Task: estimate the GGA-PBE result for SnSi₃ (space group Fmm2, #42) (-0.75% (010) biaxial strain).
Answer: volume per atom 25.1 Å³ per atom

Task: estimate the rVV10 result for GePb2C2 (space group R3m) (at 3 GPa).
Answer: volumetric strain -5.442 %

Q: What does GGA-PBEsol give for Ga₂Se₃ (space group R3̄c, #167) (at 2 gigapascals)?
A: The volumetric strain is -2.505 %.

Q: What does PW91 give for InAlPAs (space group Pmm2, #25) (-0.75% (001) biaxial strain)?
A: The total energy per atom referenced to zero strain is 0.948 meV/atom and the mean biaxial stress (tension positive) is -0.743 GPa.

Q: What does MACE-MPA-0 (machine-learned potential) give for MnSnSe₃ (space group R3, #146)?
A: The Voigt–Reuss–Hill shear modulus is 16.38 GPa, the aggregate Young's modulus Y (VRH) is 41.89 GPa, the c11 is 65.73 GPa, the c12 is 25.38 GPa, the c13 is 13.99 GPa and the c33 is 50.84 GPa.

Q: What does r²SCAN give for CoPtCu (space group P3m1, #156) (remark: not the ground state; doubtful: it includes the strain energy of another functional's geometry)?
A: The ΔH_f is 0.00 eV/atom.

Task: estimate the PBE+U result for tetragonal BaTiO₃ (space group P4mm, #99) (+0.8% (100) biaxial strain) (remark: without LO-TO splitting).
Answer: ω_max(Γ) 465 cm⁻¹
Experimentally, unstrained BaTiO3 (P4mm) has a highest zone-centre phonon of 515 cm⁻¹ (single crystal, Raman).

Q: What does r²SCAN+D3(BJ) give for SnReS₂Se₂ (space group P3m1, #156) (-3% (0001) biaxial strain)?
A: The lattice strain Δd/d_0 of the (0001) planes is 1.955 %.

Task: estimate the DFT-LDA result for TiIn (space group P6̄m2, #187).
Answer: N(E) within ~0.2 eV of E_F 1.559 states/eV per atom, mean magnitude of the group velocity on the Fermi surface 2.414 10⁵ m/s and maximum local spin moment 0.002 μ_B

Task: estimate the r²SCAN result for Nb2CrB2 (space group P4/mbm).
Answer: N(E) within ~0.2 eV of E_F 0.325 states/eV per atom

Q: What does r²SCAN+rVV10 give for PbSnSSe (space group Amm2, #38) (-3% strain along [100], no Poisson relaxation)?
A: The total energy per atom referenced to zero strain is 6.567 meV/atom and the uniaxial stress (tension positive) is -2.662 GPa.

Q: What does PET-OMAD-S (machine-learned potential) give for InGa₂AlSb₄ (space group Pmm2, #25)?
A: The lowest optical-branch frequency at the BZ center (negative for an imaginary mode) is 39.80 cm⁻¹.

Q: What does GGA-PBEsol give for ZrRu₂N₃ (space group P3̄m1, #164)?
A: The ΔH_f is -0.34 eV/atom.

Task: estimate the vdW-DF result for Sr₂ScTaO₆ (space group Amm2, #38) (remark: doubtful).
Answer: reciprocal of the direction-averaged inverse hole effective mass 1.504 m0

Q: What does PBE+D3(BJ) give for Li₄BaN₂ (space group I4₁/amd, #141) (-0.5% (110) biaxial strain)?
A: The calculated band-gap energy is 0.77 eV.

Task: estimate the HSE06@PBE result for Sn3CdO4 (space group C2/m) (+3.6% biaxial strain in the (001) plane).
Answer: calculated band-gap energy 1.60 eV

Task: estimate the GGA-PBEsol result for CoCu3 (space group Pm-3m).
Answer: unit cell dimension a 3.539 Å, crystal density 9.346 g/cc and nearest-neighbor distance averaged over all atoms 2.503 Å

Q: What does PBE+U give for Na₄MgMn₃F₁₂ (space group Cmmm, #65)?
A: The volume per atom is 14.3 Å³ per atom.

Task: estimate the GGA-PBEsol result for Si6GeSn5 (space group Cm).
Answer: volume per atom 27.6 Å³ per atom

Task: estimate the GW (G0W0 from PBEsol) result for rutile SnO₂ (space group P4₂/mnm, #136) (+2% (001) biaxial strain).
Answer: calculated band-gap energy 2.16 eV
As measured, unstrained SnO2 (P42/mnm) has a band gap of 3.6 eV (300 K, optical).

Task: estimate the optB88-vdW result for ReSSe (space group P63mc).
Answer: ΔH_f -0.27 eV/atom

Q: What does CHGNet 0.3.0+D3(BJ) (machine-learned potential) give for WSSe (space group P-3m1) (+1.5% uniaxial strain along [11-20], other dimensions held)?
A: The total energy per atom referenced to zero strain is 1.737 meV/atom and the uniaxial stress (tension positive) is 2.077 GPa.

Q: What does AM05 give for Nb₃W₃Co₆Cu (space group Cm, #8) (remark: doubtful: the run may have ended in a false, metastable or unconverged electronic or spin state)?
A: The magnetic moment is 0.00 μ_B/atom.

Q: What does GGA-PBEsol give for CoRuAl₂ (space group P4/mmm, #123)?
A: The calculated band-gap energy is 0.00 eV.